First-principles data

When Al4TeSeS2 (space group Pm) is calculated with PBEsol, the volume is 25.9 Å³/atom.

We ran SevenNet-0+D3(BJ) (machine-learned potential) on the (100) surface of FeTeSe (space group Pmn21) (5.6 Å film) and found that its surface energy is 1.10 J/m2.

We ran PBEsol on Al5P3As2 (space group R3m) and found that its hole mass (harmonic mean over directions) is 0.300 m_e, its shear modulus (Hill average) is 43.16 GPa, its Young's modulus (Hill average) is 109.9 GPa, its elastic constant C11 is 147.0 GPa and its elastic constant C12 is 52.31 GPa.

Experimentally, VO2 (P42/mnm) has a volume of 9.77 Å³/atom (diffraction). We ran PBE on rutile vanadium dioxide (space group P4_2/mnm) and found that its volume is 10.0 Å³/atom.

When the Fe-Co-Ni compound Fe6Co5Ni (space group Cmmm) is calculated with r²SCAN+rVV10, the magnetic moment is 2.34 μB/atom.

In the lab, SiO2 (phase not stated) shows a mean surface energy of 0.287 J/m². We ran BKS (force field) on the (001) face of low cristobalite (silica) (film 8.9 angstroms in thickness) and found that its surface energy is 3.12 J/m2.

We ran PBEsol+D3(BJ) on SnGeO4 (space group Pc) (remark: doubtful: it includes the strain energy of another functional's geometry) and found that its formation energy is -1.50 eV/atom.

We ran HSE06@PBE on the Sr-Ca-Hg-Sn compound SrCa3Hg2Sn2 (space group P-4m2) and found that its theoretical band gap is 0.30 eV.

We ran r2SCAN on a nanosheet of WSSe (space group P-3m1) (3-layer stack) and found that its hole mass (harmonic mean over directions) is 0.653 m_e.

We ran PBEsol on full-Heusler Co2FeGe (remark: doubtful) and found that its density of states within about 0.2 eV of the Fermi level is 0.893 states/eV per atom and its spin polarisation near the Fermi level is -56.55 %.

Experiment gives bulk RbCl (NaCl type, Fm-3m) a band gap of 8.2 eV. When the (001) face of rock salt rubidium chloride (film 13.1 angstroms in thickness) is calculated with vdW-DF-cx, the theoretical smallest direct gap is 5.287 eV.

When SnGe2S5O (space group P1) is calculated with r2SCAN, the volume is 23.5 Å³/atom.